* tetracyanoethylene (space group P2<sub>1</sub>/c), -0.8% isotropic strain within the (010) plane: MVS electron effective mass m* 1.40 m₀
* Co2 Cu2 In3 Sn1 (space group Pmm2): PBEsol+DMFT largest long-lived d-shell local moment in the paramagnetic state 0.716 Bohr magnetons, maximum instantaneous local moment of a d shell 1.535 Bohr magnetons, mass enhancement m*/m 2.095
* wolframite-type nickel molybdate (space group P2/c), +0.8% [010] uniaxial strain: DFT (PBEsol) (remark: doubtful: the gap is so narrow that the bands may be crossed or inverted) theoretical band gap 0.11 eV; vs measured: unstrained NiMoO4 (P2/c): band gap = 1.7 eV (polycrystal, 295 K, optical reflectance edge)
* Cd1 Na1 Rb1 Te2 (space group P2/c): BLYP (remark: doubtful: it includes the strain energy of another functional's geometry) E − E(I-4m2 ordering) -2.216 meV/atom
* Bi1 Ge2 Sc1 Te5 (space group P3m1): MN12-SX theoretical minimum direct energy gap 1.193 eV
* C10H6B2F4N4 (space group C2/m), at 2 GPa: r2SCAN+rVV10 volume per atom 9.2 Å³ per atom; vs measured: C10H6B2F4N4 (C2/m) at ambient pressure: volume = 11.02 Å³/atom (295 K, diffraction)
* niobium pentoxide (space group Pmma), +2% isotropic strain within the (001) plane: r2SCAN+rVV10 hole effective mass (harmonic mean over directions) 1.864 m₀
* Fe3 Ni2 Pd1 Pt2 (space group Pmmm): DFT (r2SCAN) net magnetization 1.49 μB per atom
* Sr2FeTaO6 (space group P4/mmm): WC net magnetization 0.38 μB per atom
* Ag1 Au4 In6 La2 Y4 Zn1 (space group Imm2): HISS theoretical band gap 0.00 eV
* Al1 Ir1 Zr1 (space group P-62m): DFT (r2SCAN) volume per atom 17.3 Å³ per atom
* Sc4Mn2Fe2Si3Ge (space group Pm), +3% biaxial strain in the (010) plane: vdW-DF2 electronic density of states near the Fermi level (within about 0.4 eV) 0.907 states/eV per atom, spin polarization P close to the Fermi level -5.91 %, highest spin moment of any atom 2.204 Bohr magnetons
* V2Re7 (space group P-3m1): r2SCAN+SOC theoretical band gap 0.00 eV
* Cs5AuO2Se (space group P4/mmm): DFT (r2SCAN) median of the optical transition energies 6.418 eV
* Rb2InBiI6 (space group Fm-3m): evGW0@r2SCAN theoretical minimum direct energy gap 1.137 eV, median of the optical transition energies 3.044 eV
* americium dioxide (space group P4<sub>2</sub>/mnm): WC net magnetization 1.67 μB per atom
* Ag1 K1 O2 (space group Pmmm), -3% isotropic strain within the (001) plane: AM05 volume per atom 15.6 Å³ per atom
* Bi2 Cl1 In1 S4 (space group C2/m): vdW-DF-cx volume per atom 23.3 Å³ per atom
* manganese diselenide (space group R-3m): PBEsol+DMFT largest long-lived d-shell local moment in the paramagnetic state 2.945 Bohr magnetons, maximum instantaneous local moment of a d shell 3.221 Bohr magnetons
* ordered Cs<sub>0.5</sub>Rb<sub>0.5</sub>IO<sub>3</sub> (space group Pm), lattice parameters set to CsKI<sub>2</sub>O<sub>6</sub> values: DD-RSH-CAM theoretical minimum direct energy gap 5.687 eV, median of the optical transition energies 11.54 eV
* C7 Si5 Ti2 (space group R3m), -1.5% isotropic strain within the (0001) plane: hybrid DFT (HSE06) theoretical minimum direct energy gap 1.813 eV
* Au6 Si1 (space group R-3m): DFT-LDA electronic density of states near the Fermi level (within about 0.2 eV) 0.286 states/eV per atom
* Li1 O6 Rh1 Si2 (space group R3): SOGGA volume per atom 8.4 Å³ per atom
* TiNbMn4 (space group F-43m): MACE-MPA-0 (machine-learned potential) Hill shear modulus 55.91 GPa, Young's modulus E in the Hill approximation 151.1 GPa, single-crystal elastic constant C11 237.9 GPa, single-crystal elastic constant C12 134.0 GPa, single-crystal elastic constant C44 58.73 GPa, VRH Poisson's ratio 0.351